{"compound": "cubic krypton (Kr)", "space_group": "Pm3̄n", "method": "HSE06+D3", "volume [Å³/atom]": 57.8}
{"compound": "tetragonal CaGa₂N₄Si", "space_group": "I4̄2m", "method": "r2SCAN", "volume [Å³/atom]": 11.7}
{"compound": "monoclinic zirconium monosilicide (ZrSi)", "space_group": "P2₁/m", "method": "optB86b-vdW", "volume [Å³/atom]": 17.6, "experimental value": "ZrSi (Cmcm): volume 17.49 Å³/atom (diffraction)"}
{"compound": "1T-platinum diselenide", "space_group": "P3̄m1", "system": "uniaxial [112̄0] strain of +1.5%", "method": "vdW-DF2", "volume [Å³/atom]": 25.1, "experimental value": "unstrained PtSe2 (P-3m1): volume 20.18 Å³/atom (diffraction)"}
{"compound": "Y2Ag3", "space_group": "I4/mmm", "method": "r2SCAN+D3(BJ)-ATM+SOC", "volume [Å³/atom]": 22.0}
{"compound": "rhombohedral GeSrTe₂", "space_group": "R3̄m", "method": "r2SCAN", "volume [Å³/atom]": 32.4}
{"compound": "cubic HgNi", "space_group": "Pm3̄m", "system": "under biaxial strain of -0.75% in the (001) plane", "method": "vdW-DF2", "volume [Å³/atom]": 17.7, "experimental value": "unstrained HgNi (P4/mmm): volume 13.98 Å³/atom (diffraction)"}
{"compound": "tetragonal C₂N₂Nb₃Ti", "space_group": "I4/mmm", "method": "r2SCAN", "volume [Å³/atom]": 10.7}
{"compound": "hexagonal AgGaSc", "space_group": "P6̄m2", "method": "PBEsol", "volume [Å³/atom]": 17.8}
{"compound": "rhombohedral BrHTeTi", "space_group": "R3m", "method": "r2SCAN+D3(BJ)-ATM+SOC", "volume [Å³/atom]": 18.9}
{"compound": "half-Heusler CuMgBi", "space_group": "F-43m", "system": "at 3 GPa", "method": "PET-OMAD-S (machine-learned potential)", "volume [Å³/atom]": 20.2}
{"compound": "rhombohedral C₇Si₄Zr₃", "space_group": "R3m", "method": "SevenNet-0 (machine-learned potential)", "volume [Å³/atom]": 12.9}